{"formula": "PbAl2ZrO6", "sg": "Imm2", "case": "-1.5% biaxial strain in the (010) plane", "xc": "PBEsol", "V/N [Å^3/atom]": 10.4}
{"formula": "SiC", "sg": "P63/mmc", "case": "+2% uniaxial strain along [11-20]", "xc": "PBE", "V/N [Å^3/atom]": 8.6, "measured": "unstrained SiC (R3m): volume = 10.36 Å³/atom (diffraction)"}
{"formula": "Au5MnSm3", "sg": "R-3, rhombohedral", "xc": "PBE", "V/N [Å^3/atom]": 22.4}
{"formula": "ordered Cd0.5Zn0.5O", "sg": "P4/mmm, tetragonal", "xc": "vdW-DF-C09", "V/N [Å^3/atom]": 11.9}
{"formula": "AsB3InN3", "sg": "Pmm2, orthorhombic", "case": "under 2 GPa pressure", "xc": "LDA", "V/N [Å^3/atom]": 15.6}
{"formula": "ZrSiSe (zirconium silicon selenide)", "sg": "P4/nmm, tetragonal", "xc": "MACE-MPA-0 (machine-learned potential)", "V/N [Å^3/atom]": 18.6, "measured": "volume = 18.30 Å³/atom (diffraction)"}
{"formula": "AuBrClIn", "sg": "Amm2, orthorhombic", "xc": "rev-vdW-DF2", "V/N [Å^3/atom]": 25.1}
{"formula": "O4SnTe", "sg": "Cmmm, orthorhombic", "xc": "PBEsol", "V/N [Å^3/atom]": 13.4}
{"formula": "rock-salt vanadium mononitride", "xc": "PBEsol", "V/N [Å^3/atom]": 8.5, "measured": "volume = 8.77 Å³/atom (diffraction)"}
{"formula": "TlSe", "sg": "P63/mmc", "case": "started as NiAs type", "xc": "LDA", "V/N [Å^3/atom]": 25.5, "measured": "TlSe (I4/mcm): volume = 28.02 Å³/atom (diffraction)"}
{"formula": "ordered Hf0.5Zr0.5O2", "sg": "Pban, orthorhombic", "xc": "PBE", "V/N [Å^3/atom]": 11.4}
{"formula": "GaAlN2", "sg": "P3m1", "xc": "PBEsol", "V/N [Å^3/atom]": 10.9}
{"formula": "Co3Cs2K2O5", "sg": "P-1, triclinic", "xc": "PBE+U", "V/N [Å^3/atom]": 18.2}
{"formula": "Y2ScTaO7", "sg": "Cmmm", "xc": "MACE-MPA-0 (machine-learned potential)", "V/N [Å^3/atom]": 13.4}
{"formula": "corundum-type Ti2O3", "sg": "R-3c", "case": "+1% biaxial strain in the (10-10) plane", "xc": "GFN1-xTB (tight binding)", "V/N [Å^3/atom]": 9.6, "measured": "unstrained Ti2O3 (R-3c): volume = 10.53 Å³/atom (diffraction)"}
{"formula": "infinite-layer CuO2Sr", "sg": "P4/mmm, tetragonal", "xc": "MACE-MPA-0 (machine-learned potential)", "V/N [Å^3/atom]": 13.6}
{"formula": "MgZnSe2", "sg": "R-3m", "case": "at 1 GPa", "xc": "SCAN", "V/N [Å^3/atom]": 19.3}
{"formula": "Al3As2Sb", "sg": "P3m1, trigonal", "xc": "SevenNet-l3i5 (machine-learned potential)", "V/N [Å^3/atom]": 25.7}
{"formula": "Cu3Ir", "sg": "Cmmm, orthorhombic", "xc": "r2SCAN", "V/N [Å^3/atom]": 12.6}
{"formula": "Ge2Y2Te5", "sg": "P-3m1", "case": "-0.5% uniaxial strain along [1-100]", "xc": "rev-vdW-DF2", "V/N [Å^3/atom]": 30.8}
{"formula": "HgBr2 (mercury(II) bromide)", "sg": "P42/nmc, tetragonal", "xc": "rev-vdW-DF2", "V/N [Å^3/atom]": 33.3, "measured": "HgBr2 (Cmc21): volume = 32.73 Å³/atom (diffraction)"}
{"formula": "FeCoNi2", "sg": "Pmma", "xc": "revPBE", "V/N [Å^3/atom]": 11.4}
{"formula": "Sb4SrZn4Zr", "sg": "P2/m, monoclinic", "xc": "PBEsol", "V/N [Å^3/atom]": 24.2}
{"formula": "ordered Mg0.75Cd0.25O", "sg": "Pm-3m, cubic", "case": "-1% (001) biaxial strain", "xc": "BLYP", "V/N [Å^3/atom]": 11.3}
{"formula": "rock-salt rubidium fluoride", "sg": "Fm-3m, cubic", "xc": "PBEsol", "V/N [Å^3/atom]": 22.1, "measured": "volume = 22.43 Å³/atom (diffraction)"}
{"formula": "Cs2F6InRb", "sg": "Fm-3m, cubic", "xc": "PET-MAD-S 1.6 (machine-learned potential)", "V/N [Å^3/atom]": 21.1}
{"formula": "IrNiSi4", "sg": "P4/mmm, tetragonal", "xc": "PBEsol", "V/N [Å^3/atom]": 14.1}
{"formula": "GeO6Pb2Zr", "sg": "Amm2, orthorhombic", "xc": "r²SCAN+rVV10", "V/N [Å^3/atom]": 13.5}
{"formula": "HfZr2TiO8", "sg": "Amm2", "case": "at 8 GPa", "xc": "MACE-MPA-0 (machine-learned potential)", "V/N [Å^3/atom]": 10.8}
{"formula": "ferruccite (NaBF4)", "sg": "Cmcm", "case": "-0.5% biaxial strain in the (100) plane", "xc": "RPBE", "V/N [Å^3/atom]": 13.2, "measured": "unstrained NaBF4 (Cmcm): volume = 12.11 Å³/atom (diffraction)"}
{"formula": "Cu4NbTi", "sg": "Amm2, orthorhombic", "case": "+0.5% (001) biaxial strain", "xc": "PBEsol", "V/N [Å^3/atom]": 13.3}
{"formula": "BiLi2NbO6", "sg": "R3, rhombohedral", "case": "[1-100] axis strained uniaxially by -0.8%", "xc": "SevenNet-0 (machine-learned potential)", "V/N [Å^3/atom]": 12.4}